PdHg2 [I4/mmm] was studied in r2SCAN+rVV10, where its enthalpy of formation equals -0.11 eV per atom.

ZrRu3B [Pm-3m] was studied in r2SCAN, where its mass density equals 9.74 g/cc, its energy above the convex hull of competing phases equals 8 meV per atom, its cohesive energy equals 6.65 eV per atom and its density of states at the Fermi level equals 0.42 per eV per atom.

FeB-type YNi was studied in PBEsol, where its e-ph-limited resistivity at 300 K, minimised over current direction equals 28.43 micro-ohm cm, its electrical resistivity anisotropy ratio (max/min) equals 1.89, its phonon contribution to the electrical resistivity at 77 K (Ziman formula) equals 6.60 micro-ohm cm, its phonon-limited temperature coefficient of resistivity α (300 K) equals 0.35 % per K, its Drude scattering time τ at 300 K equals 10.5 fs and its unscreened plasma energy ħω_p calculated with the PBEsol functional equals 3.61 eV.

NaBiF4 [P4/mmm] was studied in PBE, where its ε_inf equals 2.78, its lowest zone-center optical phonon frequency equals 68 cm-1, its maximum zone-center phonon frequency with LO-TO splitting equals 396 cm-1 and its vibrational frequency of Na with all other atoms fixed equals 158 cm-1.

Hg9O2 [C2/m] was studied in r2SCAN+rVV10, where its enthalpy of formation equals -0.12 eV per atom.

K2Se3 [Cmc2_1] was studied in r2SCAN+rVV10, where its lowest zone-center optical phonon frequency equals 52 cm-1 and its maximum zone-center phonon frequency with LO-TO splitting equals 253 cm-1.

Within PBEsol with the coupling to phonons, AuSb3 [R-3m] is found to have a Sommerfeld constant γ of 8.50 mJ/(mol K²).

Within a calculation of effective masses (r2SCAN on HSE06's structure, without spin-orbit coupling), BaSr4CaO6 [P3m1] is found to have a r²SCAN mean hole effective mass mh* of 2.48 mₑ, a conduction-band density of states effective mass of 1.98 mₑ, an effective electron mass mn* in the direction of lowest mass of 0.56 mₑ, a largest principal value of the conduction-band effective mass tensor of 6.33 mₑ, an interband spacing to the next-higher band at the electron band edge of 0.99 eV and a DOS effective mass md* for holes of 3.54 mₑ.

Ru2ZnSi [Fm-3m] was studied in r2SCAN, where its volume equals 12.7 A^3/atom.

Within r2SCAN+rVV10, Rb2ScAlAs4 [P4_2/m] is found to have a principal EFG component Vzz at As of 30.00 10²¹ V/m², an EFG asymmetry parameter η at As of 0.59, a nuclear quadrupole resonance frequency of arsenic-75 of 119.16 MHz and an arsenic-75 nuclear quadrupole coupling of 225.59 MHz.

Within r2SCAN+rVV10, Zr2S [P-3m1] is found to have a volume of 20.2 A^3/atom.

Zr2As3Se [P4mm] was studied in isotropic Eliashberg theory in PBEsol, where its superconducting Tc within the isotropic approximation to Eliashberg theory equals 0.0 K.

Ca2Pd3Cd [R-3m] was studied in r2SCAN, where its volume equals 20.0 A^3/atom.

TeO3 [Fd-3m] was studied in r2SCAN, where its energy separation between the highest and second-highest valence bands at the VBM k-point equals 0.16 eV, its smallest direct gap between the first and second conduction bands near the band edge equals 4.85 eV, its minimum splitting between the top two valence bands near the VBM equals 0.00 eV, its magnitude of the exchange splitting of the conduction band edge equals 0.00 eV and its absolute VBM offset between spin channels equals 0.00 eV.

Hf2BCl2 [P-3m1] was studied in r2SCAN+rVV10, where its volume equals 18.6 A^3/atom.

vacancy-ordered double perovskite Cs2TeBr6 [Fm-3m] was studied in HSE06, where its calculated bandgap energy equals 2.51 eV. In experiments on Cs2TeBr6 (Fm-3m), the optical gap is 1.9 eV (powder, absorption edge).

Within self-consistent phonons (a learned potential corrected by r2SCAN+rVV10, on DFT's structure as the potential relaxed it when warm), Cs2KBi [P6_3/mmc] (temperature: 600) is found to have a lowest temperature of dynamical stability from SCPH with an r2SCAN-corrected MLIP of 0.0 K and a degree of anharmonicity σ at 600 K from SCPH with a machine-learned potential corrected to r2SCAN, neglecting zero-point vibrations of 0.84.

Within a learned potential, which relaxed it where DFT didn't, Ca8NiGe [Fm-3m] is found to have an average atomic volume at the MLIP-relaxed geometry of 37.20 A^3/atom, an E_form (relaxed and evaluated with an ML potential) of -0.097 eV per atom and a ΔE_hull from MLFF-only structural relaxation of 122 meV per atom.

Within r2SCAN, ScMg2 [I4/mmm] is found to have a magnetic moment of 0.00 μB/atom.

Within PBEsol, Li3P2 [Immm] is found to have a calculated bandgap energy of 0.00 eV.

Within r2SCAN, Pb2VO2(SeO3)2Cl [P2_1] is found to have a hydrostatic piezoelectric coefficient dh of 15.1 pC/N, a minimum principal piezoelectric strain coefficient for a field along the polar axis of -12.6 pC/N, a highest piezoelectric charge constant in shear of 24.2 pC/N and a k²_max (thickness-shear mode) of 3.2 %.

AgLuS2 [R-3m] was studied in an optimally tuned hybrid (PBE-based, with a spin-orbit correction), where its calculated band gap indirectness (E_dir − Eg) from the optimally tuned hybrid equals 0.40 eV.

Within r2SCAN, MnAgAs [P4/nmm] is found to have a ferromagnetic stabilization energy relative to the lowest competing magnetic order of -374 meV per magnetic atom.

CeBiO3(IO3) [Pca21] was studied in r2SCAN+D4, where its magnetic moment equals 0.00 μB/atom.